Calculated properties

Q: What does rVV10 give for Mn1 S4 Ti1 (No. 12)?
A: The mean density of states in a window of roughly ±0.4 eV centred on E$_F$ is 0.316 states/eV per atom, the spin polarization P close to the Fermi level is -19.80 % and the largest on-site spin moment is 2.724 Bohr magnetons.

Task: estimate the HSE06 hybrid DFT result for the point defect Au$_{\mathrm{Ag}}$ (next to 1 Ag, 1 In and 7 La) in Ag3 In1 La3 (No. 2) (1 in 12).
Answer: mean density of states in a window of roughly ±0.4 eV centred on E$_F$ 0.817 states/eV per atom

Task: estimate the TM result for an O8 Rb1(100) slab (No. 12) (14.0 Å film).
Answer: vacuum work function 4.65 eV

Q: What does r2SCAN meta-GGA give for Hf3 P4 Ti1 (No. 156)?
A: The mean density of states in a window of roughly ±0.2 eV centred on E$_F$ is 0.291 states/eV per atom.

Task: estimate the r2SCAN meta-GGA result for Al5 Co2 Ni1 (No. 166).
Answer: mean density of states in a window of roughly ±0.4 eV centred on E$_F$ 0.624 states/eV per atom, spin polarization P close to the Fermi level -47.34 % and largest on-site spin moment 1.779 Bohr magnetons

Q: What does mBEEF give for an Al1 Ga1 P1 Sb1(010) slab (No. 8) (10.2 Å film)?
A: The conduction band minimum below the vacuum level is 4.03 eV.

Task: estimate the rev-vdW-DF2 result for Mg substituting for Ir in IrGe4 (P3121) (1 in 6) (remark: doubtful: it includes the strain energy of another functional's geometry).
Answer: substitution energy 2.10 eV

Task: estimate the HISS result for a Ba1 F4 H2 O2 Te1(100) slab (No. 31) (4.1 Å film).
Answer: computed smallest direct gap 7.295 eV
Experimentally, bulk Ba1 F4 H2 O2 Te1 (Pmn21) has an optical gap of 5.9 eV.

Q: What does HSE06 hybrid DFT give for Cu1 Hf1 S3 Tl1 (No. 63)?
A: The computed band gap is 1.79 eV.

Q: What does r2SCAN meta-GGA give for an Ag2 In3 Sn2(110) slab (No. 12) (8.4 Å film) (remark: doubtful)?
A: The mean density of states in a window of roughly ±0.2 eV centred on E$_F$ is 0.357 states/eV per atom.

Task: estimate the DFT (PBEsol) result for a Hf1 Ni2 Si2(100) slab (No. 129) (5.5 Å film).
Answer: mean density of states in a window of roughly ±0.2 eV centred on E$_F$ 0.632 states/eV per atom

Q: What does DFT (PBEsol) give for Ba1 O8 P2 Se1 (No. 12)?
A: The mean atomic volume is 13.9 Å3/atom.

Q: What does HSE12 give for a sheet of HBiSe2O6 (Cmc21) (2 layers) (remark: doubtful)?
A: The E$_{vac}$ − E$_{VBM}$ is 6.93 eV.

Q: What does vdW-DF3-opt1 give for the neutral point defect V$_{\mathrm{Pt}}$ in Ge4 Pd5 Pt4 (No. 2) (26-atom cell)?
A: The mean density of states in a window of roughly ±0.4 eV centred on E$_F$ is 0.360 states/eV per atom.

Task: estimate the HSEsol result for a neutral Pd vacancy in MoPd2 (I4/mmm) (27-atom cell).
Answer: mean density of states in a window of roughly ±0.4 eV centred on E$_F$ 0.590 states/eV per atom

Task: estimate the r2SCAN meta-GGA result for CoPd2 (I4/mmm).
Answer: computed band gap 0.00 eV

Task: estimate the MACE-MPA-0 (machine-learned potential) result for Mo10 Ta2 Ti1 W3 (No. 47).
Answer: bulk modulus B$_0$ 302 GPa

Task: estimate the DFT (PBEsol) result for the point defect Bi$_{\mathrm{P}}$ in Ba1 K2 Mg1 O8 P2 (No. 164) (1 in 6).
Answer: substitution energy 8.54 eV

Q: What does r2SCAN meta-GGA give for a Rh1 Ti3 Zn2(110) slab (No. 99) (6.6 Å film)?
A: The surface energy is 1.94 J/m^2.

Task: estimate the DFT (PBEsol) result for the neutral point defect V$_{\mathrm{O}}$ (site 1 of 3) in Mn4 O8 Sn1 (No. 12) (26-atom cell, from the pure elements) (remark: not the ground state).
Answer: ΔE$_f$ 3.36 eV

Q: What does HISS give for an Al5 Nb1 Rh4(110) slab (No. 123) (4.2 Å film)?
A: The computed band gap is 0.00 eV.

Task: estimate the r²SCAN+rVV10 result for the point defect In$_{\mathrm{Pd}}$ in Cu3 Ni4 Pd1 (No. 13) (1 in 4) (remark: doubtful: the average over energy may be far from the value at the Fermi level itself, and can even change the other way).
Answer: spin polarization P close to the Fermi level -59.16 %

Q: What does AM05 give for the neutral point defect K$_{\mathrm{Sr}}$ (site 2 of 2) in Br6 In1 K1 Sr2 (No. 146) (30-atom cell)?
A: The net spin magnetic moment per cell is 0.997 Bohr magnetons and the largest on-site spin moment is 0.341 Bohr magnetons.

Q: What does HSE06 hybrid DFT give for Ge3 Mn10 Si3 (No. 189)?
A: The mean density of states in a window of roughly ±0.4 eV centred on E$_F$ is 0.332 states/eV per atom, the spin polarization P close to the Fermi level is -38.38 % and the largest on-site spin moment is 3.722 Bohr magnetons.